Simulation summary

Ba3SnO4, sheet, -1% uniaxial strain along a shortest lattice vector / PW91 / calculated band gap E$_g$: 0.76 eV
InGaCdO$_4$ (R3m) / PBE+D3(BJ) / calculated band gap E$_g$: 0.61 eV
InAlSb2 (P-4m2), +1.5% biaxial strain in the (001) plane / GW (G0W0 from PBE) / calculated band gap E$_g$: 1.05 eV
PbCaNb2O6 (P4/mmm) / revTPSS / calculated band gap E$_g$: 0.00 eV
ordered Mg$_{0.5}$Zn$_{0.5}$O (R$\bar{3}$m) / HSE06@PBE / calculated band gap E$_g$: 4.46 eV; vs experimental value: Mg0.5Zn0.5O (alloy, P63mc): band gap 4.5 eV (film)
lithium indium tungstate (LiInW$_2$O$_8$) (C2/c) / revPBE / calculated band gap E$_g$: 3.15 eV
lithium manganese silicate (Li$_2$MnSiO$_4$) (Fmm2), -1% (100) biaxial strain / DFT (PBE) / calculated band gap E$_g$: 2.09 eV
lanthanum tantalate (LaTaO$_4$) (P$\bar{4}$m2) / DFT (PBEsol) / calculated band gap E$_g$: 1.94 eV
AlGaHfMoO$_8$ (Cm), +1.2% (010) biaxial strain / HSE06@PBE / calculated band gap E$_g$: 3.49 eV
InAl$_2$P$_3$ (P3m1), +1.2% [0001]/[1$\bar{1}$00] shear strain / GW (G0W0 from LDA) / calculated band gap E$_g$: 1.84 eV
HfSi$_3$O$_8$ (C2) / DFT (PBE) / calculated band gap E$_g$: 5.40 eV
Mo$_3$Ni$_2$Al$_4$ (C222) / DFT (PBEsol) / calculated band gap E$_g$: 0.00 eV
IrIn (Pm$\bar{3}$m) / WC / calculated band gap E$_g$: 0.00 eV
rock-salt TiC (Fm-3m), -0.75% biaxial strain in the (001) plane / DFT (PBEsol) / calculated band gap E$_g$: 0.00 eV
SiGe5N8 (Pm), +1.5% uniaxial strain along [001], other dimensions held / mBJ / calculated band gap E$_g$: 3.77 eV
NaMnAs (P4/nmm), +6.75% [110]/[001] shear strain / r2SCANh / calculated band gap E$_g$: 1.59 eV
HfZr3O8 (P-4m2), +2.4% uniaxial strain along [001] / HSE06@PBE / calculated band gap E$_g$: 6.21 eV
ordered Mg$_{0.75}$Cd$_{0.25}$S (P$\bar{4}$3m) / HSE06@PBE / calculated band gap E$_g$: 3.59 eV
CsTlGe$_2$Cl$_6$ (P4/mmm) / PW91 / calculated band gap E$_g$: 0.61 eV
ordered In$_{0.5}$Ga$_{0.5}$N (P3m1), +2.4% (0001) biaxial strain / GW (G0W0 from PBE) / calculated band gap E$_g$: 0.76 eV; vs experimental value: In0.5Ga0.5N (alloy, wurtzite, P63mc): band gap 1.75 eV (film, 295 K, optical absorption)
strontium zirconate (SrZrO$_3$) (Cmcm), -2.25% (001) biaxial strain / DFT (PBEsol) / calculated band gap E$_g$: 3.40 eV
KMgAs (P4/nmm), +3% biaxial strain parallel to (100), zero out-of-plane strain / HSE06@PBE / calculated band gap E$_g$: 1.47 eV
cadmium metastannate (CdSnO$_3$) (C2/m) / HSE06@PBE / calculated band gap E$_g$: 2.04 eV; vs experimental value: CdSnO3 (Pnma): band gap 3.0 eV (powder)
Zr2GeSiO8 (P3) / DFT (PBEsol) / calculated band gap E$_g$: 4.72 eV
ordered SnS$_{0.5}$Se$_{0.5}$ (R$\bar{3}$m), with the lattice vectors of Ge$_2$SSe / DFT (PBE) / calculated band gap E$_g$: 0.00 eV
Y2PCl3 (P4/mmm), -4.5% biaxial strain in the (100) plane, other dimensions held / DFT (PBEsol) / calculated band gap E$_g$: 0.00 eV
Cu2AsCl (P3m1), -1% biaxial strain in the (0001) plane / DFT (PBEsol) / calculated band gap E$_g$: 0.00 eV
bcc iron (Im$\bar{3}$m) / DFT (PBE) / calculated band gap E$_g$: 0.00 eV; vs experimental value: band gap 0 eV (a metal, no gap)
In$_2$Au$_2$O$_3$S$_3$ (C2) / HSE06@PBE / calculated band gap E$_g$: 0.97 eV
Cu$_4$CdZnSn$_2$S$_8$ (P$\bar{4}$2m) / r2SCANh / calculated band gap E$_g$: 0.99 eV
Y$_2$ScInN$_4$ (R$\bar{3}$m) / revPBE / calculated band gap E$_g$: 0.89 eV
Ba$_4$Bi$_2$O (I4/mmm) / HSE06@PBE / calculated band gap E$_g$: 1.06 eV